Computed values

Task: estimate the an estimate of Eu²⁺'s light (r²SCAN+U ΔSCF and a learned potential's force constants, scaled to measurement) result for Sr2Lu6O11 (P1).
Answer: estimated photon energy of the 5d–4f luminescence of divalent europium 1.86 eV

Task: estimate the an estimate of Eu²⁺'s light (r²SCAN+U ΔSCF and a learned potential's force constants, scaled to measurement) result for calcium fluoroberyllate (I4_1/a).
Answer: estimated photon energy of the 5d–4f luminescence of divalent europium 3.19 eV

Q: What does an estimate of Eu²⁺'s light (r²SCAN+U ΔSCF and a learned potential's force constants, scaled to measurement) give for fluorite calcium fluoride?
A: The estimated photon energy of the 5d–4f luminescence of divalent europium is 2.85 eV.